First-principles data

crystal & space group & case & expt. & functional & remark & result \\
\hline
hexagonal VNbN2 & P-6m2 & - & - & r2SCAN meta-GGA & - & in-plane ρλ product 23.63 10⁻¹⁶ Ω m²; out-of-plane (c-axis) ρλ product 19.17 10⁻¹⁶ Ω m² \\
tetragonal Sc3AlN4 & I4/mmm & biaxial ε∥ = -1%, (001) plane & - & GGA-PBEsol & - & B0 232 GPa \\
hexagonal LiBaAs & P6_3/mmc & - & - & DFT-LDA & doubtful & CBM effective mass 0.35 m₀ \\
trigonal CaZn2P2 & P-3m1 & -3% strain applied along the [0001] axis & - & RPBE+D3 & - & hole effective mass (harmonic mean over directions) 0.258 m₀; elastic strain energy 5.722 meV/atom; uniaxial stress (tension positive) -3.095 GPa \\
wurtzite BP & P63mc & - & - & rSCAN & - & hole effective mass (harmonic mean over directions) 0.341 m₀ \\
tetragonal ScAg2 & I4/mmm & keeping the ScCu2 lattice & - & GGA-PBEsol & - & average distance from each atom to its closest neighbor 2.678 Å; mean Ag-site bond distance (CN = 10) 2.692 Å \\
tetragonal NaLiCl2 & P4/mmm & - & - & PET-OMAD-S (machine-learned potential) & - & energy relative to the composition-weighted average of LiCl and NaCl in their Fm-3m forms 38.85 meV/atom \\
GaBNAs & P-6m2 & +1% biaxial strain in the (0001) plane & - & PBE+D3(BJ) & - & a 3.326 Å; unit cell dimension c 6.676 Å; mass density 4.399 g/cm3; average distance from each atom to its closest neighbor 1.921 Å; shortest N–neighbor distance in the first coordination shell 1.921 Å; longest N bond length in the first coordination shell 1.921 Å \\
rhombohedral AlGaF6 & R-3 & - & - & GGA-PBE & - & highest Gamma-point phonon wavenumber of the calculated cell 654.1 1/cm \\
tetragonal Ti2In & I4/mmm & - & - & GGA-PBEsol & without LO-TO splitting & highest-frequency Γ mode without LO–TO splitting 236 1/cm \\
cubic NbW3 & Fm-3m & - & - & GGA-PBE & - & vL (polycrystal) 5.169 km s⁻¹; transverse wave speed cT in a polycrystalline solid 2.749 km s⁻¹; Debye temperature derived from elastic moduli 359.3 K \\
tetragonal B2NP & P-4m2 & +0.5% strain applied along the [001] axis & - & DFT-LDA & - & V/N 8.5 A^3/atom \\
tetragonal TiTaW2 & P4/mmm & - & - & EAM (force field) & - & wavenumber of the lowest-lying optical phonon at the Brillouin zone centre (negative if imaginary) 101.0 1/cm \\
tetragonal ScGaAl2N4 & P4mm & - & - & MS2 & - & hole effective mass (harmonic mean over directions) 0.358 m₀ \\
AlB2N2P & P3m1 & +0.75% biaxial strain in the (0001) plane & - & LAK & - & V/N 9.8 A^3/atom \\
HfZrC2 & P4/mmm & on the lattice of HfTaC2 & - & revPBE & - & N(E) within ~0.2 eV of EF 0.134 states/eV per atom \\
trigonal CoAgAl3 & P3m1 & keeping the CoCuAl3 lattice & - & r2SCAN meta-GGA & - & N(E) within ~0.2 eV of EF 0.227 states/eV per atom; free-carrier plasma energy averaged over all directions 4.885 eV; bare in-plane plasma frequency ωp,ab 5.307 eV; unscreened plasma frequency along c 3.906 eV; directionally averaged resistivity–mean free path product 15.61 10⁻¹⁶ Ω m²; in-plane ρλ product 13.13 10⁻¹⁶ Ω m² \\
macedonite (PbTiO3) & - & biaxial ε∥ = +0.8%, (001) plane & - & PW91+SOC & doubtful: it relaxed to a cell whose proportions differ from the given one's by over 8% & theoretical minimum vertical band gap 2.766 eV \\
trigonal Mg3As2 & - & - & - & PET-OMat-S (machine-learned potential) & doubtful & lattice thermal conductivity at 300 K, averaged over x, y and z 1.587 W/mK; basal-plane (⊥ c) lattice thermal conductivity at T = 300 K 1.536 W/mK; κL,c(300 K) 1.689 W/mK; directionally averaged lattice thermal conductivity at 300 K without isotope scattering 1.596 W/mK \\
trigonal PbTa2O6 & P-31m & - & - & GGA-PBEsol & - & mass density 8.522 g/cm3; average distance from each atom to its closest neighbor 2.053 Å; a 5.322 Å; unit cell dimension c 5.282 Å; mean Ta-site bond distance (CN = 6) 1.991 Å \\
rocksalt CaO & - & - & volume 13.91 Å³/atom (diffraction) & revPBE+D3(BJ) & - & V/N 13.8 A^3/atom \\
cubic V & Im-3m & biaxial ε∥ = -1%, (001) plane & - & MEAM (force field) & - & elastic strain energy 1.993 meV/atom; mean in-plane normal stress in the tension-positive convention -2.288 GPa \\
tetragonal B2NAs & P-4m2 & -1.5% strain applied along the [110] axis & - & GGA-PBEsol & - & V/N 9.4 A^3/atom \\
CuAlO2 & P63/mmc & on the lattice of CuGaO2 & - & PBE0 & - & theoretical minimum vertical band gap 4.887 eV \\
tetragonal SrCu2Si2 & I4/mmm & - & - & GGA-PBEsol & without LO-TO splitting & highest-frequency Γ mode without LO–TO splitting 346 1/cm \\
V2MoB6 & R-3m & - & - & GGA-PBEsol & - & N(E) within ~0.4 eV of EF 0.437 states/eV per atom; Voigt–Reuss–Hill shear modulus 219.9 GPa; Hill-averaged Young's modulus 532.9 GPa; highest Gamma-point phonon wavenumber of the calculated cell 931.4 1/cm; Poisson's ratio (Voigt–Reuss–Hill average) 0.212; vL (polycrystal) 9.976 km s⁻¹ \\
cubic Ru4TiAl3 & Im-3m & - & - & GGA-PBEsol & - & theoretical band gap 0.00 eV \\
B3 ZnO & - & biaxial ε∥ = -1%, (111) plane & unstrained ZnO (P63mc): volume 11.90 Å³/atom (293 K, diffraction) & GGA-PBEsol & - & V/N 11.7 A^3/atom \\
trigonal MgZn2S2Te & P3m1 & keeping the CdZn2S2Te lattice & - & GGA-PBE & - & CBM effective mass 0.14 m₀ \\
cubic TiNiSn & F-43m & keeping the HfNiSn lattice & - & GGA-PBEsol & - & average distance from each atom to its closest neighbor 2.613 Å; mean Ti-site bond distance (CN = 4) 2.613 Å \\
rocksalt BaSe & - & - & - & GGA-PBEsol & - & CBM effective mass 0.39 m₀ \\
Ca2PI & R-3m & -2.4% biaxial strain in the (11-20) plane & - & GGA-PBEsol & without LO-TO splitting & highest-frequency Γ mode without LO–TO splitting 277 1/cm \\